Calculated properties

Crystal, Symmetry, Method, Remark, Formation energy [eV atom⁻¹], experimental value
β-silver telluride, -, DFT-r2SCAN, -, -0.09, "formation enthalpy -37.3 kJ/mol, or -0.129 eV per atom"
Ti₂MoRu, #10, DFT-r2SCAN, doubtful: it includes the strain energy of another functional's geometry, -0.28, -
B20 RuGe, #198, SCAN, doubtful: it includes the strain energy of another functional's geometry, -0.37, -
Pb2ZrTiO6, I4mm, DFT (LDA), doubtful: it includes the strain energy of another functional's geometry, -2.70, -
Sc₄AlN₅, #12, PET-OMAD-S (machine-learned potential), -, -1.90, -
Li4Ti2SnSiO10, P-4m2, WC, doubtful: it includes the strain energy of another functional's geometry, -2.47, -
CaV₂F₈, #139, PBE+U, -, -3.39, -
Pd₃Bi₂Te₂, #166, DFT-PBEsol, -, -0.27, -